Calculated properties

When Ni7GaAs2 (I4/mmm) is calculated with revTPSS, the density of states within about 0.2 eV of the Fermi energy is 0.459 states/eV per atom.
When Zn2TiO4 (I4/mmm) is calculated with r2SCAN, the calculated energy band gap is 1.08 eV. In the lab, Zn2TiO4 (cubic inverse spinel, Fd-3m) shows an optical gap of 3.44 eV (direct Tauc plot, phase assigned within multiphase powder, diffuse reflectance Tauc plot).
When Ca8Pd (Fm-3m) is calculated with LDA, the lowest zone-centre optic mode frequency (negative when imaginary) is 65.82 cm-1.
When BeRuSi (I4mm) is calculated with SevenNet-l3i5+D3(BJ) (machine-learned potential), the lowest zone-centre optic mode frequency (negative when imaginary) is 258.1 cm-1.
We ran PBEsol on Li2NiIn (F-43m) and found that its elastic stiffness constant C44 is 49.26 GPa, its Poisson's ratio (Voigt–Reuss–Hill average) is 0.301, its v_L (polycrystal) is 4.375 km s⁻¹, its shear sound speed (polycrystalline) is 2.333 km s⁻¹ and its θ_D from elastic constants is 319.5 K.
When NaZnPbSb (F-43m) is calculated with PBEsol, the bulk modulus K is 37 GPa.
We ran PBEsol on MgMnCu2N (P4/mmm) (remark: not the ground state) and found that its ρ_calc is 6.142 g/cm3, its mean distance to the closest neighbouring atom is 2.103 Å, its lattice parameter along the a axis is 3.952 Å, its lattice parameter c is 3.815 Å and its mean bond length between the Cu site and its 2 nearest neighbours is 1.976 Å.
When Zn2Pb3SnS6 (P3m1) is calculated with HSE06 (remark: doubtful: it includes the strain energy of another functional's geometry), the heat of formation is -0.46 eV atom⁻¹.
We ran AM05 on CoAuCu2In8 (I4/mmm) and found that its density of states within about 0.4 eV of the Fermi energy is 0.493 states/eV per atom.
When Sc3Cu2Si4 (C2/m) is calculated with SevenNet-l3i5 (machine-learned potential), the modulus of rigidity (Hill average) is 43.80 GPa, the E_VRH is 116.1 GPa, the Poisson's ratio (Voigt–Reuss–Hill average) is 0.325, the v_L (polycrystal) is 6.259 km s⁻¹, the shear sound speed (polycrystalline) is 3.186 km s⁻¹ and the θ_D from elastic constants is 421.8 K.
We ran PBEsol on Mg2GdAg (I4/mmm) (at 1.5 GPa) and found that its cell volume per atom is 20.8 Å^3/atom.
We ran r2SCAN on L10 NiFe (P4/mmm) (+2.25% uniaxial strain along [110]) and found that its cell volume per atom is 11.2 Å^3/atom. When unstrained NiFe (P4/mmm) is measured, the volume is 11.49 Å³/atom (diffraction).
We ran r2SCAN on Fe3Co2 (P-3m1) (under biaxial strain of -4.5% in the (0001) plane) and found that its magnetic moment per atom is 2.35 μB/atom.
We ran r2SCAN+rVV10 on CFN (P4/nmm) (remark: doubtful) and found that its direction-averaged hole mass m_h (harmonic mean) is 2.495 m_e.
When MgZrTe2 (P6_3/mmc) (at 1 GPa) is calculated with PBEsol (remark: doubtful: the gap is so narrow that the bands may be inverted), the direction-averaged hole mass m_h (harmonic mean) is 0.739 m_e.
We ran r2SCAN+rVV10 on C3H3BrN2S3 (P2_1/m) and found that its heat of formation is 0.11 eV atom⁻¹.
When Co5PtPdNi3 (Amm2) is calculated with PBEsol, the cell volume per atom is 11.4 Å^3/atom.
When Fe2Pt2PdNi2 (C2/m) (ε_[001] = +0.5%, uniaxial) is calculated with PBEsol, the magnetic moment per atom is 1.15 μB/atom.
When wolframite-type NiMoO4 (ε_[010] = -0.8%, uniaxial) is calculated with PBEsol+U+SOC, the magnetic moment per atom is 0.33 μB/atom.
When Ca3Sc3Ge2TaO14 (P321) is calculated with PBEsol, the average electron effective mass is 0.54 m_e.
We ran vdW-DF3-opt2 on BaTa4S6 (P4/mmm) and found that its density of states within about 0.4 eV of the Fermi energy is 0.319 states/eV per atom.
We ran BEEF-vdW on Ga5C3N (P6_3mc) (remark: doubtful: the gap is so narrow that the bands may be inverted) and found that its average electron effective mass is 0.10 m_e.
We ran PET-MAD-S 1.6+D3(BJ) (machine-learned potential) on Hg2Mg5S4Se3 (R3m) ((11-20) plane strained biaxially by +4.5%, remaining dimensions unchanged) and found that its strain energy is 35.23 meV per atom and its average in-plane stress (tensile positive) is 4.672 GPa.
When UNiP2 (P4/nmm) ((001) plane strained biaxially by +1.5%, remaining dimensions unchanged) is calculated with r2SCAN, the density of states within about 0.2 eV of the Fermi energy is 0.683 states/eV per atom, the spin polarization P close to the Fermi level is 65.95 % and the largest atomic spin magnetic moment is 1.748 μ_B.